Computed values

Formula & Symmetry & System & Functional & Volume per atom [Å³/atom] & experiment \\
\hline
PbHg$_4$Se$_4$Te & I-4m2, tetragonal & - & HISS & 32 & - \\
CeAu2Cd intermetallic & Fm-3m & - & GGA-PBEsol & 21 & - \\
Sr$_2$TeI$_2$ & P-3m1, trigonal & - & r2SCAN+rVV10 & 42 & - \\
YInS$_3$ & Pnma, orthorhombic & - & PET-OMat-S (machine-learned potential) & 22 & - \\
NaTlCaS$_2$ & C2/m, monoclinic & - & BEEF-vdW & 27 & - \\
Mg$_2$Pd & P-3m1, trigonal & - & PET-OMat-S (machine-learned potential) & 18 & - \\
In$_3$BN$_2$P$_2$ & P-4m2, tetragonal & (001) biaxial strain, ε = -1.5% & r2SCAN+SOC & 16 & - \\
Pd$_2$InHf & Cmmm, orthorhombic & - & HSE06 & 18 & - \\
TiTa2Mo & Fm-3m & - & optB88-vdW & 17 & - \\
Nb$_3$Ta$_2$Mo$_2$ & R-3m, rhombohedral & - & PET-OMAD-S (machine-learned potential) & 17 & - \\
NaCsSeO$_4$ & I-4, tetragonal & - & MS-B86bl & 25 & - \\
InAl$_2$P$_2$Bi & Cm, monoclinic & - & LDA & 25 & - \\
Ru$_4$GeSi$_3$ & R3, rhombohedral & - & GGA-PBEsol & 13 & - \\
RbNa2Bi & Fm-3m & - & PET-OMAD-S (machine-learned potential) & 32 & - \\
CsKLi$_2$ZrTe$_4$ & P2, monoclinic & - & r²SCAN & 37 & - \\
Be$_2$Br$_3$I & Cm, monoclinic & - & rVV10 & 28 & - \\
dolomite-type SrMgC$_2$O$_6$ & - & (0001) biaxial strain, ε = -1% & GGA-PBEsol & 11 & - \\
Ba$_2$Ag$_2$SeTeF$_2$ & P4mm, tetragonal & (100) biaxial strain, ε = +1.5% & optB88-vdW & 25 & - \\
B4 ZnO & - & (10-10) biaxial strain, ε = +1.2% & r2SCAN+D4 & 12 & unstrained ZnO (P63mc): volume = 11.90 Å³/atom (293 K, diffraction) \\
B1 TiC & - & +1.5% axial strain in the [001] direction & HSE03 & 10 & unstrained TiC (Fm-3m): volume = 10.13 Å³/atom (diffraction) \\
CuGeSb & P213 & - & HSE06 & 20 & - \\
Au$_3$Cu & Pm-3m, cubic & - & PET-MAD-S 1.6 (machine-learned potential) & 16 & volume = 17.07 Å³/atom (diffraction) \\
MgSn$_5$ & Cmmm, orthorhombic & - & BEEF-vdW & 27 & - \\
rock-salt ZrN & Fm-3m & - & rev-vdW-DF2 & 12 & volume = 11.99 Å³/atom (diffraction) \\
BaLaMnO$_4$ & I4mm, tetragonal & - & MACE-MPA-0 (machine-learned potential) & 15 & - \\
RuGe$_2$ & C2/m, monoclinic & 20 GPa & HSE03 & 14 & - \\
In$_2$AlGa$_3$P$_4$Sb$_2$ & Cm, monoclinic & - & PET-OMat-S (machine-learned potential) & 26 & - \\
NaZrAsO$_5$ & C2/c, monoclinic & - & r²SCAN & 14 & - \\
Ag$_2$SrI$_4$ & C2/m, monoclinic & - & LDA & 35 & - \\
zinc-blende CdTe & F-43m & - & optB88-vdW & 37 & volume = 34.01 Å³/atom (diffraction) \\
Y$_2$OH$_4$ & R-3m, rhombohedral & - & r2SCAN-L & 10 & - \\
B$_4$P$_2$AsSb & P-4m2, tetragonal & - & r²SCAN & 14 & - \\